α-SnS; r²SCAN; lowest optical phonon frequency at Γ (imaginary shown as negative): 39.14 cm⁻¹; average lattice thermal conductivity at 300 K: 2.704 W/(m K); mean κ_lat of the monoisotopic crystal at T = 300 K: 2.780 W/(m K) [observed: thermal conductivity 2.42 W/(m K) (single crystal, 300 K, light flash and DSC)]
ZnHgO2 in No. 15, biaxial ε_∥ = -4.5%, (001) plane; GGA-PBEsol; lowest optical phonon frequency at Γ (imaginary shown as negative): 42.44 cm⁻¹
Hg4S3Se in No. 31; GGA-PBEsol; lowest optical phonon frequency at Γ (imaginary shown as negative): 22.08 cm⁻¹
MoIn2SbO8 in No. 65; r²SCAN (remark: not the ground state); lowest optical phonon frequency at Γ (imaginary shown as negative): 112.5 cm⁻¹
ScTiV2P2 in No. 107; PET-OMAD-S (machine-learned potential); lowest optical phonon frequency at Γ (imaginary shown as negative): 193.5 cm⁻¹
stannite-type Cu2HgGeS4, +1% equibiaxial strain in (110), other strain components zero; PET-OMAD-S (machine-learned potential); lowest optical phonon frequency at Γ (imaginary shown as negative): 44.84 cm⁻¹
Ta2VSi2Ge in No. 65; GGA-PBEsol; lowest optical phonon frequency at Γ (imaginary shown as negative): -97.20 cm⁻¹
Mg4TeSe3 in No. 221, biaxial ε_∥ = +2%, (111) plane; PET-OMat-S (machine-learned potential); lowest optical phonon frequency at Γ (imaginary shown as negative): 46.57 cm⁻¹
BaLuO2Cl in No. 99; r²SCAN; lowest optical phonon frequency at Γ (imaginary shown as negative): 114.3 cm⁻¹; average lattice thermal conductivity at 300 K: 8.828 W/(m K); κ_lat ⊥ c at 300 K: 11.53 W/(m K); κ_ph ∥ c at 300 K: 3.431 W/(m K); mean κ_lat of the monoisotopic crystal at T = 300 K: 8.863 W/(m K)
ScCo2Al in No. 225, constrained to the ScCo2Sn lattice; r²SCAN; lowest optical phonon frequency at Γ (imaginary shown as negative): 171.1 cm⁻¹
SrCd2PtPb in No. 107; r²SCAN; lowest optical phonon frequency at Γ (imaginary shown as negative): 44.98 cm⁻¹
ZrVCu in No. 74; PET-OMat-S (machine-learned potential); lowest optical phonon frequency at Γ (imaginary shown as negative): 93.75 cm⁻¹
InGa2Al2As5 in No. 160; r²SCAN; lowest optical phonon frequency at Γ (imaginary shown as negative): 40.16 cm⁻¹; average lattice thermal conductivity at 300 K: 22.35 W/(m K); κ_lat ⊥ c at 300 K: 27.17 W/(m K); mean κ_lat of the monoisotopic crystal at T = 300 K: 22.55 W/(m K)
B2 CoSi, under uniaxial strain of +1% in the [001] direction; LDA; lowest optical phonon frequency at Γ (imaginary shown as negative): 281.9 cm⁻¹
AlGa2P2Sb in No. 8, biaxial ε_∥ = -1%, (100) plane; r²SCAN; lowest optical phonon frequency at Γ (imaginary shown as negative): 78.18 cm⁻¹
PdNi2InSb in No. 156, P = 5 GPa; r²SCAN; lowest optical phonon frequency at Γ (imaginary shown as negative): 91.98 cm⁻¹
VMoF6 in No. 148, uniaxial strain ∥ [11-20]: +2.25%, transverse dimensions constant; GGA-PBEsol; lowest optical phonon frequency at Γ (imaginary shown as negative): 96.64 cm⁻¹
RbInPH in No. 186; PET-OMAD-S+D3(BJ) (machine-learned potential); lowest optical phonon frequency at Γ (imaginary shown as negative): 51.59 cm⁻¹
CuIr3 in No. 65, under uniaxial strain of -2.4% in the [100] direction; r²SCAN; lowest optical phonon frequency at Γ (imaginary shown as negative): 65.90 cm⁻¹
ZnAl2GeN4 in No. 121; r²SCAN; lowest optical phonon frequency at Γ (imaginary shown as negative): 193.8 cm⁻¹; average ε_∞: 4.854; polarization-averaged long-wavelength refractive index: 2.203; birefringence Δn (n_e − n_o): -0.002
In2Ga3P2As3 in No. 160; r²SCAN; lowest optical phonon frequency at Γ (imaginary shown as negative): 39.59 cm⁻¹; average lattice thermal conductivity at 300 K: 18.70 W/(m K); κ_lat ⊥ c at 300 K: 21.44 W/(m K); mean κ_lat of the monoisotopic crystal at T = 300 K: 18.91 W/(m K)
CrP in No. 109, constrained to the VP lattice; CHGNet 0.3.0 (machine-learned potential); lowest optical phonon frequency at Γ (imaginary shown as negative): 87.32 cm⁻¹
Ru3AlNi2 in No. 156; r²SCAN; lowest optical phonon frequency at Γ (imaginary shown as negative): 83.22 cm⁻¹
In2Al4Sb3As3 in No. 156; MACE-MPA-0 (machine-learned potential); lowest optical phonon frequency at Γ (imaginary shown as negative): 26.11 cm⁻¹
Sn4GeTe5 in No. 79; PET-OMat-S (machine-learned potential); lowest optical phonon frequency at Γ (imaginary shown as negative): -32.86 cm⁻¹
tetragonal MoGe2, under uniaxial strain of +0.8% in the [001] direction; GGA-PBEsol; lowest optical phonon frequency at Γ (imaginary shown as negative): 192.7 cm⁻¹
Rh4Co in I4/m; MACE-MPA-0 (machine-learned potential); lowest optical phonon frequency at Γ (imaginary shown as negative): 139.5 cm⁻¹
MgCd2S2Te in P3m1, at 3 GPa; GGA-PBEsol; lowest optical phonon frequency at Γ (imaginary shown as negative): 23.77 cm⁻¹
ZnLaSn in No. 129; GGA-PBEsol; lowest optical phonon frequency at Γ (imaginary shown as negative): 70.09 cm⁻¹; ab-plane electron-phonon resistivity at 300 K: 33.05 μΩ-cm; phonon-limited resistivity along the c axis at 300 K: 62.08 μΩ-cm; λ_ep: 0.399; mean free path of electrons at 300 K: 5.276 nm
SnGe6Si in No. 82, biaxial ε_∥ = +3%, (001) plane; r²SCAN; lowest optical phonon frequency at Γ (imaginary shown as negative): 79.62 cm⁻¹
CsKNb2O6 in R3m; GGA-PBEsol; lowest optical phonon frequency at Γ (imaginary shown as negative): 139.9 cm⁻¹; average ε_∞: 5.234; polarization-averaged long-wavelength refractive index: 2.288; birefringence Δn (n_e − n_o): -0.148
ZnScGaSe3Te in P1; r²SCAN; lowest optical phonon frequency at Γ (imaginary shown as negative): 58.04 cm⁻¹; average ε_∞: 6.557; polarization-averaged long-wavelength refractive index: 2.561